Crystal  Space group  Case  measured  Method  Result
ScVGaAs  No. 31  -  -  PET-OMAD-S (machine-learned potential)  formation energy -0.53 eV/atom
CrFe  P4/mmm  3 + 3 superlattice  Fe0.5Cr0.5 (alloy, Im-3m): saturation moment per atom 0.93 μB (saturation magnetisation at 0 K)  DFT-PBEsol  net spin moment 0.90 μB per atom
Cu6PdRhN2  P4/mmm  1 + 1 superlattice  -  MACE-MPA-0 (machine-learned potential)  formation energy 0.21 eV/atom
B1 HfN  -  -  -  DFT-PBE  average DOS within approximately ±0.4 eV of the Fermi level 0.299 states/eV per atom
C1b MnCoSb  -  -  -  DFT-PBE  mean atomic volume 16.5 Å³ per atom
ZrTaN2  No. 12  -  -  DFT-PBEsol  average DOS within approximately ±0.4 eV of the Fermi level 0.329 states/eV per atom
TiMoSiGe  No. 156  periodic 3/3 multilayer  -  DFT-PBE  mean atomic volume 15.6 Å³ per atom
B2S2Te  -  sheet, 2L, parallel orientation, S eclipsing S  -  PBE+D3(BJ)  calculated band gap 0.00 eV